Computed values

| Formula | Space group | System | experimental value | Theory | Remark | Result |
|---|---|---|---|---|---|---|
| ordered Mg₀.₂Cd₀.₈S₀.₈Te₀.₂ | #119 | - | - | PBE | - | V/N 27.2 Å^3/atom |
| ordered W₀.₅Mo₀.₅Se₀.₂₅S₀.₇₅Te | - | 2D slab | - | r2SCAN | doubtful | ionization energy 5.83 eV |
| ordered Ga₀.₄Al₀.₆ | #12 | Li-for-Ga substitution, substituted fraction x = 1/16 | - | PBE | - | lattice constant a 9.684 Å; cell parameter along the b axis 2.895 Å; lattice parameter c 7.016 Å; mean dopant–neighbour distance over the 12 closest atoms 2.874 Å; volume change per atom -0.450 % |
| Sn₃Rb(0001) | #194 | 5.4 Å thick film | - | PBEsol | - | average distance from each atom to its closest neighbor 3.237 Å; distance between the top and bottom atomic planes of the slab 3.323 Å; smallest interatomic separation 3.033 Å |
| 2H-SiC | #186 | neutral vacant C site, 36-atom host supercell | undoped SiC (2H, P63mc): band gap = 3.2 eV | PBE | - | calculated width of the largest electronic gap close to EF 1.464 eV; calculated E_LUMO − E_HOMO 0.000 eV |
| ordered SnS₁.₅Se₀.₅ | - | 2D slab | - | r2SCAN | - | ionization energy 6.58 eV |
| NiCoSi₄ | #12 | - | - | MACE-MPA-0 (machine-learned potential) | - | V/N 13.1 Å^3/atom |
| Ag(111) | #225 | 4.8 Å thick film | Ag (Fm-3m): mean surface energy = 1.13 J/m² (solid-vapor interface) | PBEsol | doubtful: it includes the strain energy of another functional's geometry | surface energy per unit area 1.02 J m-2 |
| graphite (C) | #194 | neutral H interstitial, 48-atom host supercell | - | rVV10 | doubtful: the moment doesn't fit the electron count, so bands are partly filled on this k-mesh | total spin moment ms of the cell 0.572 μB; maximum spin magnetic moment on a single atom 0.041 μB |
| Zn2SSe | R3m | (11-20) surface, 7.8 Å film | - | SevenNet-0 (machine-learned potential) | - | surface energy per unit area 0.37 J m-2 |
| AlGaNAs(11-20) | #160 | 3.6 Å thick film | - | r2SCAN | - | surface energy per unit area 0.25 J m-2 |
| gamma-InSe | R3m | sheet, 1 layer | InSe (layered, R3m): electron affinity = 4.45 eV (few layers) | PBE+D3(BJ) | - | CBM depth below vacuum 4.36 eV |
| wurtzite AlN | P63mc | (10-10) surface, 13.6 Å film | - | PET-OMAD-S (machine-learned potential) | - | surface energy per unit area 2.26 J m-2 |
| Sr₂N(11-20) | #166 | 3.8 Å thick film | - | PBE | doubtful | density of states within about 0.2 eV of the Fermi energy 0.335 states/eV per atom |
| A-La₂O₃ | - | Y-for-La substitution, substituted fraction x = 1/12 | - | PBEsol | - | lattice constant a 3.889 Å; lattice parameter c 6.020 Å; mean dopant–neighbour distance over the 7 closest atoms 2.410 Å; volume change per atom -1.477 % |
| ZnCaPI | #160 | neutral vacant Zn site, 28-atom host supercell | - | LDA | doubtful | total spin moment ms of the cell 0.170 μB; maximum spin magnetic moment on a single atom 0.043 μB |
| ordered Sn₀.₅Ge₀.₅Bi₂Se₄ | #8 | 2D slab, 1-layer-thick film | - | PBE+D3(BJ) | - | average distance from each atom to its closest neighbor 2.825 Å; vertical height h between the lowest and highest atoms 10.67 Å; lattice constant a 4.100 Å; cell parameter along the b axis 7.089 Å |
| CSi₇ | #146 | As-for-Si substitution (site 2 of 3), substituted fraction x = 1/28 | - | PBEsol | - | lattice constant a 8.753 Å; lattice parameter c 5.644 Å; mean distance between the dopant and the closest atom 1.991 Å; volume change per atom 0.315 % |
| O1-NiO₂ | - | 2D slab, 1-layer-thick film | - | r2SCAN+rVV10 | - | ionization energy 8.77 eV |
| VTi₅N₆ | #12 | - | - | r2SCAN | - | formation energy -1.85 eV per atom |
| Li2TaNbO6 | R-3 | (11-20) surface, 10.4 Å film | - | PBE | doubtful: the cells may differ in a second way, such as a distortion that only some of them made, so their differences needn't come from the stated change | surface energy per unit area 0.83 J m-2 |
| hexagonal GeO₂(0001) | - | 5.7 Å thick film | - | PBEsol | - | ionization energy 8.15 eV |
| MgCdS2 | P3m1 | (11-20) surface, 6.1 Å film | - | PBE0@PBE | - | calculated smallest valence-to-conduction band gap at the same k-point 4.288 eV |
| B1 NbC(110) | - | 9.4 Å thick film | NbC (Fm-3m): mean surface energy = 2.35 J/m² | PET-OMAD-S (machine-learned potential) | - | surface energy per unit area 3.18 J m-2 |
| CaKCO₃F | #187 | - | volume = 14.34 Å³/atom (295 K, diffraction) | vdW-DF-cx | - | V/N 14.3 Å^3/atom |
| TiSi | - | (100) film, about 11 Å thick, with Ta for the outermost Ti | - | LDA+SOC | doubtful | density of states within about 0.2 eV of the Fermi energy 0.639 states/eV per atom |
| 4H-ZnS | #186 | neutral vacant S site (site 2 of 2), 32-atom host supercell | - | PBEsol | - | average outward relaxation of the first-neighbor shell around the defect -0.207 Å; largest displacement of a host atom 0.551 Å |
| Ga3Al2P5 | R3m | (11-20) surface, 7.8 Å film | - | PBE | - | ionization energy 5.54 eV |
| NiFeB₂(010) | #38 | 7.1 Å thick film | - | PBEsol | - | surface energy per unit area 3.34 J m-2 |
| NbMoReS6 | Cm | sheet, 1 layer | - | PBE | - | ionization energy 5.67 eV |
| α-SnO | #129 | 2D slab, 1-layer-thick film | SnO (P4/nmm): ionisation energy = 4.65 eV (film, p-type, measured in air, photoelectron spectroscopy in air) | LDA | - | ionization energy 5.51 eV |
| ordered In₀.₅Ga₀.₅N | #156 | neutral vacant Ga site, relative to the pure elements, supercell of 36 atoms | - | MACE-MPA-0 (machine-learned potential) | - | formation enthalpy 5.56 eV |